First-principles data

Be5Pt in F-43m
functional: LDA
G_VRH: 175.9 GPa
polycrystalline Young's modulus (Hill): 400.3 GPa
C11: 429.5 GPa
C12: 61.59 GPa
C44: 170.8 GPa

KInSe2 in I4/mcm
functional: PBEsol
bulk elastic modulus: 23 GPa

MoZr3N4 in P-6m2
functional: PBEsol
lowest ω_opt(Γ) (< 0 if imaginary): 36.78 1/cm
phonon-induced electrical resistivity parallel to the basal plane at 300 K: 129.2 μΩ·cm
phonon contribution to the c-axis resistivity at 300 K: 92.54 μΩ·cm
dimensionless electron–phonon coupling λel-ph: 1.634
300 K electron mean free path: 1.746 nm

rock-salt calcium telluride, pressurized to 0.5 GPa
functional: r2SCAN
electron band mass: 0.36 m_0

diamond (carbon), pressurized to 20 GPa
functional: r2SCAN
cell volume per atom: 5.4 Å3/atom
experiment: C (Fd-3m) at ambient pressure: volume = 5.67 Å³/atom (323 K, diffraction)

InBPSb in R3m, (0001) biaxial strain, ε = +1.5%
functional: LDA+SOC
remark: doubtful
electron band mass: 0.22 m_0

A-type Y2O3 in P-3m1
functional: PET-OMAD-S (machine-learned potential)
cell volume per atom: 13.2 Å3/atom
experiment: Y2O3 (Ia-3): volume = 14.91 Å³/atom (diffraction)

Ga2AlPAs2 in I-4m2
functional: PBE+D2
electron band mass: 0.09 m_0

potassium lanthanum sulfide (KLaS2) in R-3m, (0001) biaxial strain, ε = +4.5%
functional: PBEsol
E(ε) − E(0): 30.16 meV per atom
mean biaxial stress (tension positive): 3.703 GPa

rock-salt lead(II) telluride
functional: PBEsol
electron band mass: 0.12 m_0
experiment: electron mass = 0.21 m_e (halite, density-of-states)

IrRh3 in Pm-3m
functional: r2SCAN
cell volume per atom: 13.9 Å3/atom

MgZnTe2 in P-4m2
functional: WC
calculated bandgap: 1.51 eV

InAl2P2As in P3m1
functional: PBEsol
mh* (harmonic average over directions): 0.222 m_0
G_VRH: 37.66 GPa
polycrystalline Young's modulus (Hill): 96.64 GPa
C11: 130.9 GPa
C12: 48.31 GPa

dicalcium nitride (Ca2N) in R-3m
functional: MACE-MPA-0 (machine-learned potential)
heat of formation: -0.79 eV atom⁻¹

NbRe2 in I4/mmm
functional: LDA
heat of formation: 0.01 eV atom⁻¹

zinc telluride (ZnTe), pressurized to 3 GPa
functional: PET-OMAD-S (machine-learned potential)
speed of sound (longitudinal, polycrystalline): 3.955 km/s
transverse sound velocity vt of the polycrystalline aggregate: 1.962 km/s
Debye characteristic temperature from elastic data: 219.8 K
experiment: ZnTe (F-43m) at ambient pressure: longitudinal speed of sound = 3.8 km/s (298 K), Debye temperature = 223 K

α-lithium gallium oxide in R-3m, in the unit cell of LiRhO2
functional: GW (G0W0@PBE)
calculated Eg (direct): 4.968 eV
experiment: LiGaO2 (Pna21): optical gap = 5.6 eV (at an unstated temperature, on a sample made by ion exchange)

rock-salt lithium iodide, under uniaxial strain of -1% in the [001] direction
functional: PBE0
calculated bandgap: 5.98 eV
experiment: unstrained LiI (rock salt, Fm-3m): band gap = 6.1 eV (mostly low-temperature values)

ZrTi2N3 in I4/mmm
functional: PBEsol
room-temperature resistivity: 25.7 μΩ·cm

B2 LiMg
functional: PBEsol
dimensionless electron–phonon coupling λel-ph: 0.316
300 K electron mean free path: 15.44 nm

CsRb3Br4 in Pm-3m
functional: PBE
cell volume per atom: 45.3 Å3/atom

half-Heusler MgPdSb in F-43m
functional: PBEsol
remark: without LO-TO splitting
highest-frequency Γ mode without LO–TO splitting: 226 1/cm

TaWTi2 in Fm-3m
functional: r2SCAN
bulk elastic modulus: 175 GPa

TiRu2Cu in P4/mmm
functional: PBE
calculated bandgap: 0.00 eV